{"compound": "InSe₃Y", "space_group": "R3m", "method": "HSE06+D3(BJ)", "calculated widest gap near the Fermi level [eV]": 1.486, "calculated gap between filled and empty levels [eV]": 1.486}
{"compound": "AsGaInSb", "space_group": "P1", "system": "neutral As-on-Ga antisite defect (next to 3 As and 1 Sb), calculated in a cell of 32 atoms", "method": "r2SCAN meta-GGA", "calculated widest gap near the Fermi level [eV]": 0.596, "calculated gap between filled and empty levels [eV]": 0.596}
{"compound": "cubic barium zirconate", "method": "HSE06 hybrid DFT", "calculated widest gap near the Fermi level [eV]": 4.711, "calculated gap between filled and empty levels [eV]": 4.711, "experimental value": "band gap 5.0 eV (perovskite, powder, optical spectroscopy)"}
{"compound": "artroeite (AlF₃H₂O₂Pb)", "method": "HSE06 hybrid DFT", "calculated widest gap near the Fermi level [eV]": 5.878, "calculated gap between filled and empty levels [eV]": 5.878}